With r²SCAN+U, we obtain for La₃Mn₂As₂F₇ (C2/m, no. 12) a density of 4.67 g/cm³ and an energy above competing phases of -9 meV/atom.
With DFT-HSE06, we obtain for LiBiF₄ (I4₁/a, no. 88) a calculated least direct gap of 6.53 eV.
With DFT-r2SCAN, we obtain for TeSeO₆ (R-3, no. 148) a density of 6.01 g/cm³, an energy above competing phases of 180 meV/atom and a cohesive energy of 3.28 eV/atom.
Calculations on KPaO₃ (Pm-3m, no. 221) with r²SCAN, under hydrostatic pressure yield a bulk modulus under hydrostatic pressure of 144 GPa.
With r²SCAN+D4, we obtain for P2NH2S3 (P1) a net magnetic moment of 0.00 μB per atom.
With DFT-HSE06, we obtain for Rb₂Lu₃AuO₆ (R-3m, no. 166) a volume of 16.2 Å³ per atom.
Calculations on Ti2VB6 (R-3m) with DFT-r2SCAN yield a shear modulus of 261 GPa and a Young's modulus of 592 GPa.
With DFT-r2SCAN, we obtain for HfPtSi (P-62m, no. 189) a volume of 16.1 Å³ per atom. As measured, HfPtSi (Pnma) has a volume of 15.91 Å³/atom (diffraction).
With DFT-PBE, we obtain for RbTbSe₂ (R-3m, no. 166) a volume of 31.4 Å³ per atom. In experiments on RbTbSe2 (R-3m), the volume is 30.37 Å³/atom (153 K, diffraction).
With DFT-r2SCAN, we obtain for Na₁₄Bi₅ (I4/m, no. 87) a formation energy of -0.48 eV per atom.
With DD-r²SCANH with spin-orbit coupling, we obtain for NaTa(BO₃)₂ (R-3, no. 148) a calculated band gap of 7.37 eV.
With r²SCAN+U, we obtain for NiTeO₄ (I4₁md, no. 109) a largest atomic moment of 1.68 μB, a magnetisation of 0.00 T and a lead of parallel spins over the best other order of -20.4 meV per magnetic atom.